Calculated properties

## orthorhombic Al9 Nb1 Ta1 Ti1 in Fmm2, +4.5% shear deformation between [001] and [010]
r2SCAN meta-GGA results
computed Eg: 0.00 eV

## trigonal Pb2 Se1 Te1 in P3m1, cell parameters taken from Hg2SeTe
PBEsol0 results
computed Eg: 0.00 eV
experiment: unstrained PbSe0.5Te0.5 (alloy, Fm-3m): band gap 0.3 eV (300 K, optical gap)

## HfZrCl8 in P2
HSE06@PBE results
computed Eg: 5.20 eV

## monoclinic Se8 Ta1 Ti1 Zr2 in C2/m, +1.5% (100) biaxial strain
r2SCAN meta-GGA results
computed Eg: 0.00 eV

## rhombohedral Al3 Ga1 S6 in R3, uniaxial strain ε = +1.5% along [0001]
WC results
computed Eg: 1.72 eV

## tetragonal K1 La1 O6 Sn2 in P4/mmm
DFT-LDA results
computed Eg: 1.42 eV

## tetragonal Ga1 N8 Sc5 Y2 in P4/mmm, -1% (001) biaxial strain
HSE06 hybrid DFT results
computed Eg: 1.11 eV

## trigonal Hf1 Pt1 S2 Se2 in P-3m1
HSE06@PBE results
computed Eg: 0.72 eV

## tetragonal yttrium oxychloride in P4/nmm
GW (G0W0 from PBEsol) results
computed Eg: 6.86 eV

## wurtzite AlAs in P63mc
HSE06@PBE results
computed Eg: 2.38 eV
experiment: AlAs (zincblende, F-43m): band gap 2.15 eV (298 K)

## tetragonal Ag1 I1 O4 in I-42m, +2% (001) biaxial strain
HSE06+D3(BJ) results
computed Eg: 1.81 eV
experiment: unstrained Ag1 I1 O4 (I41/a): optical gap 1.69 eV (powder, direct, UV-vis diffuse reflectance)

## monoclinic Hf1 O8 Ti3 in C2/m
HSE03 results
computed Eg: 3.18 eV

## tetragonal In1 Rb1 S2 in I-42d, under 1.5 GPa
DFT-LDA results
computed Eg: 1.77 eV

## tetragonal As1 In2 P1 in P-4m2
DFT-LDA results
remark: doubtful: so small a gap may close between the k-points
computed Eg: 0.08 eV

## rutile GeO2 in P42/mnm
HSE06 hybrid DFT results
computed Eg: 3.11 eV
experiment: band gap 4.6 eV (rutile, single crystal, spectroscopic ellipsometry)

## monoclinic Ge1 Si1 in Pm, +2% (001) biaxial strain
DFT (PBEsol) results
remark: doubtful: the gap is so narrow that the bands may be crossed or inverted
computed Eg: 0.09 eV
experiment: Si0.5Ge0.5 (alloy, amorphous): optical gap 1.45 eV (film, hydrogenated a-Si,Ge:H, about 50 at.% Ge, glow discharge, Tauc plot)

## hexagonal Ga2 S1 Se1 in P-6m2, -2.4% [1-100] uniaxial strain, lateral dimensions fixed
HSE06@PBE results
computed Eg: 1.83 eV

## monoclinic Mg5 O6 Zn1 in C2/m
PBE0 results
computed Eg: 5.87 eV

## BaPd2PAs in P4mm, +4.5% shear strain between [001] and [100]
r2SCAN+rVV10 results
computed Eg: 0.00 eV

## CuBi2InSe5 in P3m1
HSEsol results
remark: doubtful: the step to a band edge, which was taken from another method's bands, may not hold here
computed Eg: 0.36 eV

## tetragonal Nb1 O6 Sr2 Ti1 in P4/mmm, +1.5% (100) biaxial strain
DFT-LDA results
computed Eg: 0.00 eV

## monoclinic Al1 Ga2 P4 Y1 in Pm
HSE06@PBE results
computed Eg: 1.67 eV

## hexagonal C2 Pb1 Si1 in P6_3mc, cell parameters taken from SnSiC2
PBEsol0 results
computed Eg: 2.64 eV

## TaAg3 in Pm-3m, on the lattice of TaIr3
DFT (PBE) results
computed Eg: 0.00 eV

## orthorhombic Au1 Cd1 Si1 in Fmmm
DFT (PBEsol) results
computed Eg: 0.00 eV

## trigonal In1 N3 Sc1 Y1 in P3m1, +3.6% shear deformation between [11-20] and [0001]
AM05 results
computed Eg: 1.07 eV

## monoclinic Co3 Ge1 Ni1 Si3 in Pm, cell parameters taken from Pt3NiGeSi3
DFT-LDA results
computed Eg: 0.00 eV

## trigonal Mo4 S1 Se7 in P3m1, +0.8% (0001) biaxial strain
HSE06@PBE results
computed Eg: 1.02 eV

## Bi2S3, sheet, -2% biaxial strain in its plane
HSE06 hybrid DFT results
computed Eg: 2.28 eV

## monoclinic Ge1 O4 Si1 in P2_1
HSE06@PBE results
computed Eg: 6.10 eV

## orthorhombic Mg1 O4 Zn3 in Amm2, uniaxial strain ε = -3.6% along [010]
HSE06@PBE results
computed Eg: 2.95 eV
experiment: Mg0.25Zn0.75O (alloy, wurtzite, P63mc): band gap 3.8 eV (film, 300 K, optical absorption)

## trigonal Cd3 S2 Te1 in P-3m1
DFT (PBEsol) results
computed Eg: 0.00 eV